When La$_{3}$ThV$_{4}$O$_{12}$ [Pm] is calculated with r2SCAN meta-GGA, the K$_{0}$ is 174 GPa.
When V$_{6}$CN [P312] is calculated with r2SCAN meta-GGA, the net magnetization is 0.00 μB/atom.
We ran rev-vdW-DF2 on Ta6RhSe2 [I4/mmm] and found that its crystal density is 13.63 g cm⁻³, its decomposition energy ΔE$_{d}$ (compound minus competing phases) is 54 meV per atom and its DOS at E$_{F}$ is 0.61 per eV per atom.
When BP (F-43m) is measured, the bulk modulus is 175 GPa (polycrystal, 298 K). We ran r2SCAN meta-GGA on zinc-blende BP [F-43m] and found that its K$_{0}$ is 169 GPa.
We ran r2SCAN meta-GGA on SrCuBeGaSe4 [P31] and found that its net magnetization is 0.00 μB/atom.
We ran r2SCAN meta-GGA on Ta$_{7}$Ru$_{16}$Al$_{9}$ [P4/mmm] and found that its K$_{0}$ is 255 GPa.
When Ag3ScSb2S6 [R-3] is calculated with r²SCAN+rVV10, the net magnetization is 0.00 μB/atom.
When the (-111) surface of TaNbO5 [P-1] is calculated with r²SCAN+rVV10, the surface energy γ is 1.07 J m⁻².
When Ba3Sc1.5In0.5O5Cu2S2 (alloy, I4/mmm) is measured, the band gap is 2.8 eV (diffuse reflectance). We ran HSE06 hybrid DFT on Ba$_{6}$Cu$_{4}$Sc$_{3}$InO$_{10}$S$_{4}$ [Amm2] and found that its calculated electronic band gap is 2.96 eV.
We ran r2SCAN meta-GGA on a (10-11)-oriented surface of TlGe$_{52}$Bi [R3m] and found that its surface energy γ is 1.02 J m⁻².
When CuMgBeAlS$_{4}$ [P2$_{1}$] is calculated with r2SCAN meta-GGA, the energy separation to the next conduction band at the CBM is 0.39 eV, the minimum energy spacing between the highest and second-highest valence bands near the band edge is 0.04 eV, the hole effective mass in the lightest direction is 0.75 m_0, the maximum eigenvalue of the hole effective-mass tensor is 4.11 m_0, the absolute VBM offset between spin channels is 0.00 eV and the VB1–VB2 splitting at the VBM is 0.07 eV.
As measured, ZrTiO4 (alloy, Pbcn) has a Young's modulus of 161 GPa (impulse excitation on ceramics of several porosities). We ran r2SCAN meta-GGA on ZrTiO$_{4}$ [P2/c] and found that its shear modulus is 47 GPa and its elastic modulus (E) is 130 GPa.
When Ca2MgTaO5F [Pc] is calculated with r2SCAN meta-GGA, the ε$_{inf}$ is 3.49, the frequency of the lowest Γ-point optical mode is 88 1/cm and the wavenumber of the highest vibrational mode at the Brillouin zone center with TO–LO splitting is 837 1/cm.
Experimentally, Na2O (Fm-3m) has a formation enthalpy of -99 kcal/mol (298 K). When Na$_{2}$O [Pnma] is calculated with r2SCAN meta-GGA, the ΔE$_{f}$ is -1.30 eV/atom.
When W2Co3Ge [P63/mmc] is calculated with DFT (PBEsol), the mean atomic volume is 12.1 Å^3/atom.
We ran r2SCAN meta-GGA on Pt$_{4}$Ge [I4/m] and found that its mean atomic volume is 15.5 Å^3/atom.
When the (012) surface of Ta3WSi2 [Fmm2] is calculated with r2SCAN meta-GGA, the surface energy γ is 3.00 J m⁻².
When Hf8Ga3Ge11BiTe [Amm2] is calculated with r2SCAN meta-GGA, the net magnetization is 0.00 μB/atom.
When Mg$_{2}$SiSe$_{4}$ [I-4] is calculated with r²SCAN+rVV10 (remark: no self-trapped carrier was found), the E$_{ST}$ (hole) is 0.00 eV.
We ran r2SCAN meta-GGA on Hf$_{8}$C$_{2}$O [C2/m] and found that its net magnetization is 0.00 μB/atom.
We ran r2SCAN meta-GGA on CaPoO$_{3}$ [R-3] and found that its crystal density is 6.40 g cm⁻³, its decomposition energy ΔE$_{d}$ (compound minus competing phases) is -12 meV per atom and its cohesive energy is 4.56 eV/atom.
We ran r2SCAN meta-GGA on HfTi$_{2}$C$_{2}$Bi$_{2}$ [R-3m] and found that its mean atomic volume is 18.2 Å^3/atom.
We ran r2SCAN meta-GGA on Rb7TlTe4 [R-3m] and found that its calculated E$_{g}$^dir is 2.31 eV and its calculated band gap in the presence of spin-orbit coupling is 2.04 eV.
When Cs$_{2}$Ba$_{4}$CuZn$_{4}$Ge$_{4}$Si$_{25}$ [I-4] is calculated with r2SCAN meta-GGA, the mean formation energy of a set of vacancies is 2.04 eV.